C7H13N3 (P-1): theory against experiment

Volume. Calculations give 7.54 Å³/atom with r2SCAN+rVV10. Measurements give 8.21 Å³/atom (213 K, diffraction).